Task: estimate the DFT-r2SCAN result for LaY₃I₂O₁₂Cl₂ (No. 18).
Answer: magnetic moment 0.00 μ_B/atom

Q: What does DFT-PBE give for YbAg₃ (No. 221)?
A: The mean atomic volume is 21.3 Å³ per atom.

Task: estimate the DFT-PBEsol result for BaBi2Sb (P4/mmm) (wavelength: 532, thickness: 10).
Answer: C* (CIE L*C*h) 6, planar-surface α_s 25 %, light transmittance τ_v of a layer of thickness 10 nm under daylight illumination 29 %, spectral bandwidth of optical hyperbolicity 0.00 eV and ΔR between polarizations at 532 nm 2 points

Task: estimate the DFT-HSE06 result for Ra₂LuBiO₆ (No. 225).
Answer: magnetic moment 0.00 μ_B/atom

Q: What does DFT-r2SCAN give for YCuTe2 (P3m1)?
A: The electronic part of the relative permittivity (ε_el) is 10.59, the min ω_opt(Γ) is 69 1/cm, the max. Gamma-point phonon frequency (incl. LO/TO splitting) is 201 1/cm and the mean polar phonon frequency is 124 1/cm.

Task: estimate the r2SCAN+rVV10 result for Cs₄BeN₂ (No. 166) (non-spin-polarized).
Answer: ΔH_f -0.11 eV/atom

Q: What does vdW-DF3-opt2 give for tetragonal YOCl (No. 129)?
A: The magnetic moment is 0.00 μ_B/atom.

Task: estimate the r2SCAN+rVV10 result for LiNbO₂ (No. 194).
Answer: ΔH_f -2.65 eV/atom

Q: What does r2SCAN+rVV10 give for CsI₂Br (No. 62) (remark: without LO-TO splitting)?
A: The highest phonon wavenumber at q = 0 (without LO–TO splitting) is 166 1/cm.

Q: What does DFT-r2SCAN give for Hg₄Nb₃S₆ (No. 189)?
A: The volumetric mass density is 7.88 g/cm^3, the decomposition energy (negative if stable) is -5 meV per atom, the energy of cohesion is 3.86 eV/atom and the total density of states (TDOS) at E_F is 0.45 per eV per atom.

Q: What does DFT-r2SCAN give for MgPdCd (Pnma)?
A: The volumetric mass density is 7.65 g/cm^3, the decomposition energy (negative if stable) is 35 meV per atom, the energy of cohesion is 2.74 eV/atom and the total density of states (TDOS) at E_F is 0.23 per eV per atom.

Q: What does DFT-r2SCAN give for Li₂Sn₃ (No. 123)?
A: The planar-surface α_s is 18 %, the localized surface plasmon resonance quality factor −ε_1/ε_2 at 800 nm is 1.91, the optical reflectivity at a wavelength of 800 nm is 73 %, the light transmittance τ_v of a layer of thickness 10 nm under daylight illumination is 21 %, the ΔR between polarizations at 800 nm is 50 points and the intermediate principal plasma energy normalized to the largest is 1.

As measured, K2PdC2 (P-3m1) has a smallest direct gap of 2.55 eV (powder, diffuse reflectance).
Q: What does DFT-HSE06 give for K₂PdC₂ (No. 164)?
A: The computed minimum direct band gap is 2.29 eV.

Task: estimate the DFT-HSE06 result for Te₇O₁₂F₄ (No. 15).
Answer: computed minimum direct band gap 4.41 eV and computed energy gap including spin-orbit interaction 4.25 eV

Q: What does DD-r2SCANH with spin-orbit coupling give for BaAg₂SiS₄ (No. 23)?
A: The E_g^dir − E_g (DD-r2SCANH) is 0.27 eV.

Q: What does DFT-r2SCAN give for MgPd₂Al (No. 225)?
A: The ΔH_f is -0.82 eV/atom.